crystal  symmetry  system  functional  remark  result  expt.
NiZnSn$_{2}$  P-3m1  biaxially strained by -2% in the (0001) plane  LDA  -  density of states at the Fermi level 0.369 states/eV per atom; mean Fermi velocity 9.220 10⁵ m/s; mean in-plane stress, positive in tension -4.533 GPa  -
Ga3PAs2  Cm  -  revPBE  -  volume 23 Å³/atom  -
eta-AuSn$_{4}$  Ccce  -  PET-OMat-S (machine-learned potential)  -  volume 26 Å³/atom  AuSn4 (Aea2): volume 24.84 Å³/atom (diffraction)
Ta$_{3}$Ga$_{2}$  P4/mbm  -  r2SCAN  -  volume 16 Å³/atom  -
InGa2AlO6  R3  -0.5% biaxial strain in the (0001) plane  PBE0@PBE  -  theoretical band gap 4.8 eV  -
Zn2Re2O7  Fd-3m  -  PBEsol  -  energy of formation -1.3 eV/atom  -
HfZrV$_{2}$Si$_{4}$  Pm  keeping the HfZrTi$_{2}$Si$_{4}$ lattice  PBE  -  density of states within about 0.2 eV of the Fermi level 0.681 states/eV per atom  -
B1 ScN  -  uniaxial [110] strain of +2.4%  PBEsol  -  density of states within about 0.2 eV of the Fermi level 0.029 states/eV per atom; energy relative to the unstrained cell 7.422 meV/atom; uniaxial stress, positive in tension 9.008 GPa  -
Ta$_{2}$RuCN$_{2}$  Cm  -  MACE-MPA-0 (machine-learned potential)  -  lowest optical phonon at the zone centre (negative if imaginary) 75.66 cm⁻¹  -
InBNAs  P-6m2  -  PBE+D3(BJ)  doubtful  shear modulus (Hill average) 29.92 GPa; Young's modulus (Hill average) 77.87 GPa; elastic constant C11 308.6 GPa; elastic constant C12 150.3 GPa; elastic constant C13 4.06 GPa; elastic constant C33 25.95 GPa  -
TiSi$_{3}$C$_{4}$  P3m1  biaxially strained by +0.8% in the (0001) plane  PBE  -  energy relative to the unstrained cell 1.986 meV/atom; mean in-plane stress, positive in tension 3.691 GPa  -
VNbAs2Cl2  P2/m  +3% biaxial strain in the (010) plane  PBEsol  -  largest spin moment on one atom 1.483 μB; energy relative to the unstrained cell 10.60 meV/atom; mean in-plane stress, positive in tension 2.729 GPa  -